Within GGA-PBEsol, rock-salt yttrium nitride in Fm-3m ((111) biaxial strain, ε = -1.5%) is found to have a mean atomic volume of 14.0 Å^3/atom. Experimentally, unstrained YN (Fm-3m) has a volume of 14.65 Å³/atom (diffraction).

Within TASK, rhombohedral Ag3As2CsRb2 in R-3m is found to have a harmonic mean of the directional hole effective masses of 1.054 mₑ.

Within GLLB-SC, α-krypton difluoride (under 1.5 GPa) (remark: doubtful: the differences between the cells may be largely numerical noise or rounding) is found to have an electron band mass of 1.10 mₑ.

rhombohedral Co2Cu3 in R-3m was studied in mBEEF, where its N(E) within ~0.2 eV of EF equals 0.514 states/eV per atom, its spin polarization near EF equals -45.45 % and its max. atomic spin moment ms equals 1.824 μB.

Within PET-OMAD-S (machine-learned potential), monoclinic AsIn8P3Sb4 in C2 is found to have a lowest optical phonon frequency at Γ (imaginary shown as negative) of 36.91 cm^-1.

Within AM05, PbHgSe2 in Pmc21 (remark: doubtful: it includes the strain energy of another functional's geometry) is found to have a ΔHf of -0.34 eV per atom.

tetragonal copper aluminum diselenide (CuAlSe2) in P4_2/m was studied in HSE06 hybrid DFT, where its ΔHf equals -0.73 eV per atom.

trigonal strontium metaniobate (SrNb2O6) in P-31m (under 7.5 GPa) was studied in GLLB-SC, where its computed minimum vertical band gap equals 6.328 eV. Experimentally, SrNb2O6 (P21/c) at ambient pressure has a band gap of 4.18 eV (powder, UV-vis diffuse reflectance absorption edge).

Within HSE06 hybrid DFT, orthorhombic Br4Na2Zn in Cmmm ((001) biaxial strain, ε = +1%) is found to have a longest center-to-vertex distance in the Br coordination polyhedron of 2.982 angstrom and an out-of-plane strain normal to (001) of -0.508 %.

Within MACE-MPA-0+D3(BJ) (machine-learned potential), monoclinic C5H4N2O2 in P2_1/m is found to have a ΔHf of -0.43 eV per atom.

Within SevenNet-0 (machine-learned potential), rhombohedral Fe2Sb3 in R-3c ((0001) biaxial strain, ε = +0.75%) (remark: doubtful: it relaxed to a cell whose proportions differ from the given one's by over 8%) is found to have a total energy per atom referenced to zero strain of 0.478 meV per atom and a half-trace of the in-plane stress tensor (compression negative) of 0.520 GPa.

Within GGA-PBEsol, tetragonal Al7Co2Ni3Pt2 in P4/mmm (in the unit cell of Ir2Pt2Ni3Al7) is found to have a bulk elastic modulus of 149 GPa.